Simulation summary

BiSbS₃, ultrathin sheet, two layers, parallel, S over S
functional: PBE+D3(BJ)
lattice constant a: 3.931 Å
mean distance to the nearest neighbour: 2.733 Å
height between the outermost atoms: 16.64 Å
spacing of the two layers' centres: 10.06 Å

cubic SrTiO3 (Pm-3m)
functional: DFT-PBE
mean electron effective mass: 0.56 electron masses
expt.: electron mass 1.5 mₑ (a cyclotron mass, at a low temperature, by quantum oscillations, on electron-doped single crystals)

MoSe2, sheet, two layers, turned 180°, Se over a hollow
functional: DFT-PBEsol
calculated band gap: 1.24 eV

trigonal ordered Sc₀.₅Al₀.₅BN₂ (No. 156), 1 + 1 superlattice
functional: PET-OMAD-S (machine-learned potential)
formation energy: -0.93 eV per atom

triclinic ScGaAlBP₄ (No. 1), 2 + 2 superlattice
functional: DFT-PBE
volume: 19.3 Å³ per atom

hexagonal LuAuSn (No. 186)
functional: PET-OMAD-S (machine-learned potential)
formation energy: -0.77 eV per atom

orthorhombic Cd₂SeSO₈ (No. 38), 1 + 1 superlattice
functional: MACE-MPA-0 (machine-learned potential)
bulk modulus: 51 GPa

InAl2As2Bi (P3m1)
functional: LAK
remark: doubtful: it includes the strain energy of another functional's geometry
formation energy: -0.23 eV per atom

body-centered cubic niobium
functional: r2SCAN+D3(BJ)-ATM
density of states within about 0.4 eV of the Fermi level: 1.330 states/eV per atom

rock-salt NaCl (Fm-3m)
functional: DFT-PBE
formation energy: -1.90 eV per atom
expt.: formation enthalpy -411 kJ/mol, or -2.13 eV/atom (298 K, thermochemical table)

monoclinic ordered In₀.₅Al₀.₂₅Ga₀.₂₅P₀.₅As₀.₅ (No. 6), 1 + 1 superlattice
functional: DFT-PBE
mean electron effective mass: 0.04 electron masses

trigonal Y₂AlN₃ (No. 164)
functional: DFT-PBEsol
calculated band gap: 0.42 eV

monoclinic PdCo₄ (No. 12)
functional: DFT (r2SCAN)
net magnetic moment: 1.55 μB per atom

WSe2, sheet, two layers, turned 180°, Se over a hollow
functional: rev-vdW-DF2
calculated band gap: 1.42 eV

gallium selenide (GaSe), ultrathin sheet, two layers, parallel, Se over a hollow
functional: HSE06@PBE
electron affinity: 3.66 eV

hexagonal ordered Hf₀.₅Ti₀.₅ (No. 187), 3 + 3 superlattice
functional: DFT-PBEsol
density: 9.806 g/cm³
mean distance to the nearest neighbour: 2.904 Å
lattice constant a: 3.045 Å
lattice constant c: 14.32 Å
mean distance from Hf to its 12 nearest neighbours: 3.055 Å
mean distance from Ti to its 12 nearest neighbours: 2.956 Å

LiAgPdO2 (Imm2)
functional: DFT-PBE
lattice constant a: 3.018 Å
lattice constant b: 4.445 Å
lattice constant c: 9.498 Å
density: 6.599 g/cm³
mean distance to the nearest neighbour: 2.067 Å
mean distance from Ag to its 2 nearest neighbours: 2.242 Å

NaCl-type aluminum phosphide
functional: DFT (LDA)
density of states within about 0.4 eV of the Fermi level: 0.304 states/eV per atom

tetragonal LiMgBi (No. 129)
functional: DFT-PBEsol
volume: 22.7 Å³ per atom

Fe2CoPt (Pmmm)
functional: DFT-PBEsol
net magnetic moment: 1.81 μB per atom

orthorhombic CsSnClBr₂ (No. 47)
functional: AM05
mean electron effective mass: 0.94 electron masses

hexagonal Ni₂SnBi (No. 187), 1 + 1 superlattice
functional: LAK
density of states within about 0.4 eV of the Fermi level: 0.494 states/eV per atom

orthorhombic PdFePtNi (No. 47)
functional: DFT-PBEsol
calculated band gap: 0.00 eV

4H-zinc sulphide
functional: DFT-PBE
calculated band gap: 2.57 eV
expt.: band gap 3.85 eV (4H)

monoclinic ordered Hf₀.₅Zr₀.₅N (No. 12)
functional: r2SCAN+rVV10
density of states within about 0.4 eV of the Fermi level: 0.295 states/eV per atom

Sb₂Se₂Te, ultrathin sheet
functional: PBE+D3(BJ)
remark: doubtful
ionization potential: 4.91 eV

orthorhombic MnFe₃Pt₂Ni₂ (No. 38)
functional: DFT-PBEsol
density of states within about 0.4 eV of the Fermi level: 1.040 states/eV per atom
spin polarisation near the Fermi level: -30.59 %
largest spin moment on one atom: 3.195 μB

MgCl2, sheet
functional: HSEsol
ionization potential: 9.23 eV

trigonal NbWMo₂C₂Si₂ (No. 156), 1 + 1 superlattice
functional: DFT (r2SCAN)
volume: 12.9 Å³ per atom

tetragonal ordered ZnS₀.₅Se₀.₅ (No. 115)
functional: DFT-PBE
remark: doubtful: it includes the strain energy of another functional's geometry
formation energy: -0.76 eV per atom

monoclinic ordered Ga₀.₅Al₀.₅As₀.₇₅Sb₀.₂₅ (No. 5)
functional: DFT-PBEsol
mean distance from Ga to its 4 nearest neighbours: 2.504 Å

ordered GaTe₀.₅Se₀.₅, ultrathin sheet, two layers, parallel, Te over Ga
functional: LDA+SOC
remark: doubtful
electron affinity: 4.84 eV